{"formula": "La₃RuPb", "sg": "P6₃/mmc, no. 194", "xc": "r²SCAN", "energy liberated on incorporation of H₂ [eV per molecule]": 1.63, "H₂ uptake by weight in the first reaction step [%]": 0.56}
{"formula": "FeVO₄ (iron(III) vanadate)", "sg": "P-42₁m, no. 113", "experiment": "FeVO4 (Cmcm): volume 11.86 Å³/atom (diffraction)", "xc": "r²SCAN+U", "cell volume per atom [Å3/atom]": 10.0}
{"formula": "Li6MgI8", "sg": "Fm-3m", "case": "(311) surface", "xc": "r²SCAN", "remark": "perhaps lowered by a distortion", "surface energy per unit area [J m⁻²]": 0.19}
{"formula": "HfNbMoAu", "sg": "P4/nmm", "xc": "r²SCAN", "mass per unit volume [g/cm³]": 13.05, "energy relative to the most stable decomposition products [meV atom⁻¹]": 108, "E_coh per atom [eV atom⁻¹]": 5.71, "N(EF) [per eV per atom]": 0.84}
{"formula": "Zn₂InRuO₆", "sg": "R3, no. 146", "xc": "r²SCAN", "mass per unit volume [g/cm³]": 6.66, "energy relative to the most stable decomposition products [meV atom⁻¹]": 40, "E_coh per atom [eV atom⁻¹]": 4.32}
{"formula": "CuAl2SbO6", "sg": "Pna21", "xc": "r²SCAN+rVV10", "mass per unit volume [g/cm³]": 5.34, "energy relative to the most stable decomposition products [meV atom⁻¹]": 169, "E_coh per atom [eV atom⁻¹]": 5.34}
{"formula": "Sc₂GaTiO₅", "sg": "P2₁/m, no. 11", "xc": "r²SCAN+U", "cell volume per atom [Å3/atom]": 12.1}
{"formula": "ordered Sn₀.₂₅Si₀.₇₅", "sg": "C2, no. 5", "xc": "r²SCAN", "mass per unit volume [g/cm³]": 3.50, "energy relative to the most stable decomposition products [meV atom⁻¹]": 54, "E_coh per atom [eV atom⁻¹]": 4.26, "N(EF) [per eV per atom]": 0.05}
{"formula": "FeVF5", "sg": "P42/mnm", "xc": "r²SCAN+U", "maximum atomic magnetic moment μ_max [Bohr magnetons]": 3.44, "magnetization [T]": 0.00, "lowest energy among non-FM spin configurations, referenced to FM [meV per magnetic atom]": -13}
{"formula": "Mg₃ScAlN₄", "sg": "R-3m, no. 166", "xc": "r²SCAN", "total magnetic moment per atom [μ_B/atom]": 0.00}
{"formula": "MnFe₆In₃GaTiO₁₈(001) surface", "sg": "Pnn2, no. 34", "xc": "r²SCAN+U", "surface energy per unit area [J m⁻²]": 1.27}
{"formula": "Sr₂YCoO₅", "sg": "C2/m, no. 12", "xc": "r²SCAN+U", "cell volume per atom [Å3/atom]": 13.1}